First-principles data

* Ba3In2O6 (I4/mmm, No. 139): PBEsol volume 17.1 Å³ per atom [expt.: volume = 17.33 Å³/atom (diffraction)]
* Pt3NiGeSi3 (Pm), +1.6% biaxial strain in the (001) plane: MACE-MPA-0 (machine-learned potential) volume 15.2 Å³ per atom
* ordered Sn0.5Ge0.5Se0.5Te0.5 (Pmc2_1, No. 26), +2% biaxial strain in the (100) plane, other dimensions held: r2SCAN+rVV10 hole mass (harmonic mean over directions) 0.350 m_e, energy relative to the unstrained cell 3.063 meV/atom, mean in-plane stress, positive in tension 0.932 GPa
* RuBr3 (P6_3/mcm, No. 193), -2.4% biaxial strain in the (0001) plane: optB88-vdW density of states within about 0.2 eV of the Fermi level 0.716 states/eV per atom
* Ba2BiNbO6 (Amm2, No. 38), at 7.5 GPa: r2SCAN (remark: doubtful: the k-mesh, or the interpolation on it, may be too coarse) longest distance from O to its first shell of neighbours 2.151 Å, change in volume -10.15 %
* ordered In0.25Al0.75N (P3m1, No. 156): PBEsol (remark: without LO-TO splitting) highest zone-center phonon frequency 807 cm⁻¹
* L11 CoPt (R-3m): EAM (force field) volume 12.9 Å³ per atom [expt.: CoPt (P4/mmm): volume = 13.34 Å³/atom (diffraction)]
* delafossite CuRhO2 (R-3m), +1.6% uniaxial strain along [1-100], other dimensions held: PBEsol calculated band gap 0.57 eV [expt.: CuRhO2 (R-3m): optical gap = 1.9 eV (roughly, at an unstated temperature, by diffuse reflectance, on a powder)]
* Ti8CN3 (C222), at 4 GPa: PET-MAD-S 1.6 (machine-learned potential) volume 12.5 Å³ per atom
* TaNb2C3 (Immm, No. 71), +1.5% biaxial strain in the (001) plane: PBE lattice constant a 3.218 Å, lattice constant b 4.542 Å, lattice constant c 9.436 Å, density 9.698 g/cm³, mean distance to the nearest neighbour 2.246 Å, shortest distance from Ta to its first shell of neighbours 2.236 Å
* CaPbSn2O6 (Pmm2, No. 25): WC (remark: doubtful) hole mass (harmonic mean over directions) 1.957 m_e
* ScGe2SbTe5 (P3m1, No. 156): HSE06 calculated band gap 0.62 eV
* ordered InP0.5As0.5 (R3m, No. 160): r2SCAN formation energy -0.38 eV per atom
* PbSi5N8 (Pm): PET-OMat-S (machine-learned potential) formation energy -0.65 eV per atom
* FePtNi6 (P4/mmm, No. 123), +3.38% shear strain between [100] and [001]: PBE net magnetic moment 0.88 μB per atom
* MnCo2 (P-3m1, No. 164), at 2.5 GPa: MEAM (force field) volume 11.2 Å³ per atom
* NaAu2N (P4/mmm): SevenNet-l3i5 (machine-learned potential) shear modulus (Hill average) 18.42 GPa, Young's modulus (Hill average) 50.75 GPa, elastic constant C11 234.4 GPa, elastic constant C12 128.4 GPa, elastic constant C13 8.49 GPa, elastic constant C33 58.53 GPa
* LiBiO3 (R-3c, No. 167): PBEsol calculated smallest direct gap 0.792 eV [expt.: LiBiO3 (Pccn): optical gap = 1.7 eV (diffuse reflectance)]
* B2 MnNi (Pm-3m, No. 221), -1.2% biaxial strain in the (110) plane: PBE+rVV10L (remark: not the ground state) density of states within about 0.4 eV of the Fermi level 0.848 states/eV per atom, largest spin moment on one atom 3.366 μB
* Ca2TiSnO6 (P4/mmm, No. 123): optB88-vdW hole mass (harmonic mean over directions) 1.191 m_e
* HfMo2N3 (P-3m1, No. 164): LDA formation energy -1.35 eV per atom
* VNbO4 (Cmmm, No. 65), +3% biaxial strain in the (010) plane, other dimensions held: vdW-DF-cx net magnetic moment 0.32 μB per atom
* ordered TaMoGe0.5Si3.5 (P4mm, No. 99): PBEsol (remark: doubtful: it includes the strain energy of another functional's geometry) formation energy -0.51 eV per atom
* Li2NbBiO6 (R-3, No. 148), -0.75% uniaxial strain along [0001]: PBEsol mean electron effective mass 0.71 electron masses
* TiS2 (P-3m1), +3% biaxial strain in the (0001) plane, other dimensions held: LDA (remark: doubtful) density of states within about 0.2 eV of the Fermi level 0.174 states/eV per atom
* ordered Mg0.25Cd0.75Se (P3m1, No. 156): PBE density 4.832 g/cm³, mean distance to the nearest neighbour 2.651 Å, lattice constant a 4.355 Å, lattice constant c 14.17 Å, mean distance from the Se site to its 4 nearest neighbours 2.664 Å
* IrMoO5 (Amm2), -2.4% biaxial strain in the (001) plane: r2SCAN volume 12.6 Å³ per atom
* ordered Ge0.375Si0.625 (Pmm2, No. 25), +3% biaxial strain in the (001) plane: SevenNet-0 (machine-learned potential) (remark: without LO-TO splitting) highest zone-center phonon frequency 372 cm⁻¹
* BaSc2SnO6 (R32), at 12 GPa: PBEsol change in volume -7.801 %
* InB7N8 (Imm2, No. 44): LDA hole mass (harmonic mean over directions) 0.808 m_e
* Ca3Mn2O8 (R-3m, No. 166): PBEsol (remark: doubtful) mean electron effective mass 1.51 electron masses
* ordered Hf0.5Ti0.5VO4 (Pm, No. 6), at 8 GPa: PBEsol volume 10.2 Å³ per atom